DFT results

compound  symmetry  method  remark  volume [Å³/atom]  measured
Al₄N₃Sb  Pmm2, orthorhombic  DFT-LDA  -  13.0  -
La2CrMoO8  C2  HSE06 hybrid DFT  doubtful  13.6  -
KCl₂  C2/m, monoclinic  r2SCAN meta-GGA  -  32.0  -
Ta₂W₂Al  I4/mmm, tetragonal  r2SCAN+rVV10  -  16.5  -
ordered Ga₀.₄Al₀.₆P  Cm, monoclinic  optPBE-vdW  -  21.0  -
1T-niobium(IV) selenide  P-3m1, trigonal  rVV10  -  22.7  NbSe2 (P-6m2): volume = 22.24 Å³/atom (diffraction)
RbLiMg3O4  Cm  r2SCAN meta-GGA  -  12.7  -
C54 titanium disilicide  Fddd, orthorhombic  r2SCAN+rVV10  -  13.9  volume = 14.14 Å³/atom (diffraction)
Y₃PdAg₂  P4/mmm, tetragonal  DFT (PBEsol)  -  22.2  -
TiCuAl₆  P4/mmm, tetragonal  r2SCAN meta-GGA  -  15.1  -
In₅AlSb₆  R3, rhombohedral  DFT (PBEsol)  -  33.6  -
NbPd₂  Immm, orthorhombic  r2SCAN+SOC  -  15.6  -